DFT results

As4 B1 Ga4 P1 [Imm2, no. 44], (100) in-plane biaxial strain of +2% | r2SCAN | atomic volume 20.9 Å³/atom
Co3 Nb1 Ni2 [P4/mmm, no. 123] | MACE-MPA-0 (machine-learned potential) | atomic volume 12.2 Å³/atom
alpha-WB [I41/amd], +1.5% uniaxial strain along [100] | PBEsol | atomic volume 10.3 Å³/atom; vs experimental value: unstrained WB (I41/amd): volume = 10.27 Å³/atom (diffraction)
Al1 Co2 Ni1 [P4/mmm, no. 123] | HSEsol | atomic volume 11.3 Å³/atom